When WSe2 (P63/mmc) is measured, the band gap is 1.2 eV (2H). PBE predicts that 2H-WSe2 has a computed bandgap of 0.98 eV. PBE0@PBE predicts that YAlSe3 (#155) (-2% (0001) biaxial strain) has a computed bandgap of 2.63 eV. PBEsol predicts that Ge3NbO8 (P-4m2) has a computed bandgap of 0.00 eV. r2SCAN gives GeSiO4 (#4) (under uniaxial strain of +0.5% in the [100] direction) a computed bandgap of 5.18 eV. mBJ predicts that Zr3Si3N8 (#146) (+2.4% biaxial (0001) strain at constant perpendicular cell length) has a computed bandgap of 3.14 eV. LDA gives Ge8SSe4Te3 (#6) a computed bandgap of 0.42 eV. r2SCAN+D3(BJ) predicts that Hf2ZrTaSe8 (#10) (uniaxial ε_[010] = +1%, ε_⊥ = 0) has a computed bandgap of 0.00 eV. HSE06@PBE gives Sr2AlBiO6 (#225) (at a pressure of 9 GPa) a computed bandgap of 2.51 eV. HSE06@PBE predicts that SrPbSn2O6 (#123) has a computed bandgap of 2.78 eV. rev-vdW-DF2 predicts that GaAlB2N4 (#187) has a computed bandgap of 1.31 eV. PBE predicts that B2 AlPd (Pm-3m) (+1.6% uniaxial strain along [110]) has a computed bandgap of 0.00 eV. In the lab, LaAlO3 (perovskite) shows a band gap of 5.6 eV (d-state bandgap). PBEsol0 gives LaAlO3 (#156) a computed bandgap of 4.14 eV. GW (G₀W₀@PBE) gives ScInN2 (R-3m) (at 6 GPa) a computed bandgap of 2.94 eV. LDA predicts that ScTaO4 (#115) (at a pressure of 10 GPa) has a computed bandgap of 2.45 eV. PBE predicts that Pb2GaVO6 (#123) (lattice fixed to that of Pb2GaNbO6) (remark: doubtful: the gap is so narrow that the bands may be crossed or inverted) has a computed bandgap of 0.10 eV. Experiment gives HfO2 (phase not stated) a band gap of 5.8 eV. HSE06@PBE predicts that ferroelectric orthorhombic HfO2 has a computed bandgap of 6.27 eV. HSE06@PBE gives SnSi3O8 (#160) (lattice fixed to that of GeSi3O8) a computed bandgap of 5.78 eV. PBE+D3(BJ) gives W2MoReTe8 (#6) (+1.6% biaxial (001) strain at constant perpendicular cell length) a computed bandgap of 0.00 eV. optB86b-vdW gives MnCuP (#62) (lattice fixed to that of MnNiP) a computed bandgap of 0.00 eV. HSE06@PBE predicts that Ga2SeS (#11) has a computed bandgap of 1.64 eV. TPSS predicts that W3MoSe8 (#44) (-1.5% (010) biaxial strain) has a computed bandgap of 0.84 eV. HSE06 predicts that Rb3Bi (Fm-3m) (at 2 GPa) has a computed bandgap of 1.04 eV. Experimentally, GeS (orthorhombic, Pnma) at ambient pressure has a band gap of 1.8 eV. LDA (VWN)+SOC gives cubic GeS (#225) (at a pressure of 2 GPa) (remark: doubtful: so small a gap may close between the k-points) a computed bandgap of 0.08 eV. Measurements on RuGe (B20 cubic, P213) at ambient pressure find a band gap of 0.15 eV (ceramic, electrical resistivity). HSE06@PBE gives FeSi-type RuGe (at a pressure of 2 GPa) (remark: doubtful: the step to a band edge, which was taken from another method's bands, may not hold here) a computed bandgap of 0.25 eV.